DFT results

Q: What does DFT-r2SCAN give for ordered Sc₂Te₀.₂₅Se₀.₇₅ (Amm2)?
A: The density is 4.945 g cm⁻³, the mean nearest-neighbour distance is 2.803 angstrom, the lattice parameter along the a axis is 5.584 angstrom, the cell length b is 5.584 angstrom, the c-axis length is 15.60 angstrom and the average distance from Te to its 9 nearest neighbors is 2.920 angstrom.

Q: What does HISS give for a neutral Te vacancy (site 1 of 3) in SnGeSeTe (P3m1) (48-atom cell)?
A: The theoretical E_LUMO − E_HOMO is 0.172 eV.

Q: What does DFT-r2SCAN give for Ga substituting for Ni (next to 8 Al, 5 Ni and 1 Ru) in RuCo2Ni3Al6 (Pmm2) (1 in 6)?
A: The DOS near E_F (about ±0.4 eV) is 0.308 states/eV per atom, the spin polarization around the Fermi energy is 2.63 %, the total magnetization of the cell is 3.136 μB and the maximum atom-resolved spin moment is 0.994 μB.

Q: What does DFT-r2SCAN give for a neutral Co vacancy in Ac2CoCuO6 (C2/m) (40-atom cell, from the pure elements)?
A: The energy of formation is 4.54 eV.

Task: estimate the DFT-HSE06 result for the (110) surface of NbRhAu (I4mm) (11.9 Å film) (remark: doubtful: it includes the strain energy of another functional's geometry).
Answer: surface energy 1.64 J m-2

Task: estimate the DFT-r2SCAN result for a neutral lutetium self-interstitial in ZnLu₂O₄ (C2/m) (28-atom host supercell).
Answer: total magnetization of the cell 1 μB and maximum atom-resolved spin moment 0.062 μB

Task: estimate the DFT-PBEsol result for Fe2P2O7 (P21/c).
Answer: cell volume per atom 10.9 Å³/atom
As measured, it has a volume of 10.37 Å³/atom (296 K, diffraction).

Q: What does DFT-PBEsol give for the (1 0 0) facet of ordered Ga₀.₂Al₀.₈As₀.₂Sb₀.₈ (Imm2) (film thickness 6.4 Å) (remark: doubtful)?
A: The work function φ is 4.97 eV.

Task: estimate the DFT (LDA) result for Ge substituting for As (site 3 of 4) in In3Al3N2As4 (P3m1) (1 in 12) (remark: doubtful: it includes the strain energy of another functional's geometry).
Answer: substitution energy E_sub 1.77 eV

Task: estimate the DFT-r2SCAN result for SnGeSi2O8 (P-4).
Answer: lattice parameter along the a axis 5.057 angstrom and c-axis length 7.714 angstrom

Task: estimate the DFT-PBEsol result for an yttrium substitutional on lanthanum (16-fold site) in Al₇La₆ (R3̄m) (1 out of 12).
Answer: lattice parameter along the a axis 5.770 angstrom, c-axis length 32.48 angstrom, doped-site bond distance d_avg, averaged over the 16 nearest neighbours 3.356 angstrom and ΔV_atom/V_atom -1.081 %

Task: estimate the r²SCAN+rVV10 result for a 2D slab of CaGe₂P₂ (R3̄m) (2L).
Answer: cleavage energy 0.76 J m-2